Benchmark for C2H8B2F6LiNO (Cmcm)

Volume
- calculated, r2SCAN+rVV10: 8.98 Å³/atom
- lab: 9.37 Å³/atom (100 K, diffraction)